Crystal & Symmetry & System & Theory & Remark & Result & measured \\
\hline
triclinic Zr$_{2}$Ta$_{5}$C$_{7}$ & P-1 & V$_{C}$ (q = 0) defect (site 3 of 4), 28-atom cell & DFT-PBEsol & - & density of states within about 0.4 eV of the Fermi level 0.291 states/eV per atom & - \\
ordered In$_{0.5}$Ga$_{0.5}$S & - & V$_{In}$ (q = 0) defect in a sheet, 36-atom cell & r2SCAN+D4 & doubtful & ionization energy 6.5 eV & - \\
In & Im-3m & - & DFT-PBE & - & volume 28 Å³ per atom & In (I4/mmm): volume 26.14 Å³/atom (diffraction) \\
InGaP2 & R-3m & Ge substituting for P, 1 in 14 & DFT-PBE & - & lattice constant a 3.850 Å; lattice constant c 18.70 Å; mean distance from the doped site to its 6 nearest neighbours 2.690 Å; change in volume per atom 4.487 % & - \\